According to SevenNet-l3i5 (machine-learned potential), rhombohedral ordered HgS<sub>0.2</sub>Se<sub>0.2</sub>Te<sub>0.6</sub> in R3m (+1% axial strain in the [0001] direction) (remark: without LO-TO splitting) has a highest zone-center phonon frequency of 219 cm⁻¹.
At the r²SCAN+rVV10 level, PdSiS3 in C2/m (remark: without LO-TO splitting) shows a highest zone-center phonon frequency of 570 cm⁻¹.
At the DFT (PBEsol) level, orthorhombic lanthanum zinc indium germanide (LaZn<sub>2</sub>InGe) in Imm2 (remark: without LO-TO splitting) shows a highest zone-center phonon frequency of 242 cm⁻¹.
According to EAM (force field), tetragonal intermetallic Ta<sub>3</sub>ZrW<sub>2</sub> in P4/mmm (+2% axial strain in the [001] direction) (remark: without LO-TO splitting) has a highest zone-center phonon frequency of 184 cm⁻¹.
At the MACE-MPA-0 (machine-learned potential) level, BaAl2SiSe6 in P1 (+2.4% biaxial strain in the (010) plane) (remark: without LO-TO splitting) shows a highest zone-center phonon frequency of 402 cm⁻¹.
At the PET-OMat-S (machine-learned potential) level, monoclinic intermetallic Ni<sub>4</sub>Au in C2/m (constrained to the Pt<sub>4</sub>Au lattice) (remark: without LO-TO splitting) shows a highest zone-center phonon frequency of 178 cm⁻¹.
At the PET-MAD-S 1.6+D3(BJ) (machine-learned potential) level, KLi3TiS4 in P-43m (remark: without LO-TO splitting) shows a highest zone-center phonon frequency of 479 cm⁻¹.
At the SevenNet-0 (machine-learned potential) level, cubic strontium ruthenium thallium oxide (Sr<sub>2</sub>RuTlO<sub>6</sub>) in Fm-3m (remark: not the ground state; without LO-TO splitting) shows a highest zone-center phonon frequency of 716 cm⁻¹.
According to r2SCAN meta-GGA, tetragonal yttrium rhodium nickel boride (YRh<sub>2</sub>NiB) in P4/mmm (-2% axial strain in the [100] direction) (remark: without LO-TO splitting) has a highest zone-center phonon frequency of 578 cm⁻¹.
At the BLYP+D3(BJ) level, zinc-blende ZnS ([110]–[001] shear strain: +2.25%) (remark: without LO-TO splitting) shows a highest zone-center phonon frequency of 280 cm⁻¹. In the lab, unstrained ZnS (F-43m) shows a highest zone-centre phonon of 277 cm⁻¹ (Raman scattering at room temperature).
At the optB88-vdW level, RuPt in P4/mmm (+3.6% shear strain between [100] and [001]) (remark: without LO-TO splitting) shows a highest zone-center phonon frequency of 207 cm⁻¹.
At the DFT (PBEsol) level, orthorhombic PbSi<sub>2</sub>CGe<sub>2</sub> in Imm2 (remark: without LO-TO splitting) shows a highest zone-center phonon frequency of 922 cm⁻¹.